First-principles data

* tetragonal Zn₂TeS (P-4m2): Stillinger-Weber (force field) atomic volume 24 Å^3/atom
* trigonal CdZnO₂ (P3m1): SevenNet-0 (machine-learned potential) atomic volume 15 Å^3/atom
* hcp lanthanum (P6₃/mmc): DFT-PBEsol atomic volume 34 Å^3/atom [measured: La (Fm-3m): volume = 37.30 Å³/atom (diffraction)]
* orthorhombic HfTa₃WC₅ (Imm2): PET-MAD-S 1.6 (machine-learned potential) atomic volume 11 Å^3/atom
* monoclinic ZnSiPAs (Cc): DFT-r2SCAN atomic volume 20 Å^3/atom
* trigonal InGa₂P₂Sb (P3m1): PET-OMAD-S (machine-learned potential) atomic volume 24 Å^3/atom
* W3Mo4 (C2/m): EAM (force field) atomic volume 16 Å^3/atom
* rhombohedral InGaSSe (R3m): PBE+D3(BJ) atomic volume 25 Å^3/atom
* tetragonal RuIr (P4/mmm): SevenNet-l3i5 (machine-learned potential) atomic volume 14 Å^3/atom
* monoclinic HfZrS₄ (P2/m): PBE+D3(BJ) atomic volume 22 Å^3/atom
* rhombohedral Al₃Ni₂ (R-3m): DFT-PBEsol atomic volume 13 Å^3/atom
* Sc2AlGaO6 (R3): DFT-PBE atomic volume 11 Å^3/atom
* trigonal In₂GaB₃N₃P₃ (P31m): DFT-r2SCAN atomic volume 13 Å^3/atom
* InGaN2 (Cm): DFT-PBEsol atomic volume 13 Å^3/atom
* tetragonal AlGa₂BP₄ (P-42m): DFT (LDA) atomic volume 18 Å^3/atom
* monoclinic In₄TeSe₂S (Cm): PET-OMAD-S+D3(BJ) (machine-learned potential) atomic volume 28 Å^3/atom
* rhombohedral BeZn (R-3m): DFT-PBEsol atomic volume 11 Å^3/atom
* La2YLuO6 (P3m1): DFT-PBE atomic volume 15 Å^3/atom
* tetragonal iron selenide (FeSe) (P4/nmm): rev-vdW-DF2 (remark: doubtful) atomic volume 18 Å^3/atom [measured: volume = 19.66 Å³/atom (295 K, diffraction)]
* LaIrSi3 (I4mm): MACE-MPA-0 (machine-learned potential) atomic volume 18 Å^3/atom [measured: volume = 18.04 Å³/atom (diffraction)]
* tetragonal niobium phosphide (NbP) (I4₁md): DFT-PBEsol atomic volume 16 Å^3/atom
* orthorhombic Sc₃Zr₃FeTe₂ (Amm2): DFT-PBE atomic volume 21 Å^3/atom
* monoclinic KRb₃Pd₆Te₈ (C2): MACE-MPA-0 (machine-learned potential) atomic volume 32 Å^3/atom
* L12 Fe₃Ge: MACE-MPA-0 (machine-learned potential) atomic volume 12 Å^3/atom [measured: Fe3Ge (P63/mmc): volume = 12.21 Å³/atom (diffraction)]
* rhombohedral zinc silicon nitride (ZnSiN₂) (R3m): PET-MAD-S 1.6 (machine-learned potential) atomic volume 10 Å^3/atom
* Li2MgHg (P4/mmm): AM05 atomic volume 19 Å^3/atom
* Nb3WO8 (C222): revPBE atomic volume 12 Å^3/atom
* ferroelectric lithium tantalate (R3c): SevenNet-0+D3(BJ) (machine-learned potential) atomic volume 11 Å^3/atom [measured: volume = 10.56 Å³/atom (diffraction)]
* Tl2TiF6 (P-3m1): SevenNet-0 (machine-learned potential) atomic volume 17 Å^3/atom
* B1 lead sulfide: DFT-r2SCAN atomic volume 26 Å^3/atom [measured: volume = 26.06 Å³/atom (250 K, diffraction)]
* triclinic Si₃GeN₄O₂ (P1): SevenNet-0+D3(BJ) (machine-learned potential) atomic volume 12 Å^3/atom
* Sc2V (P-6m2): DFT-PBEsol atomic volume 19 Å^3/atom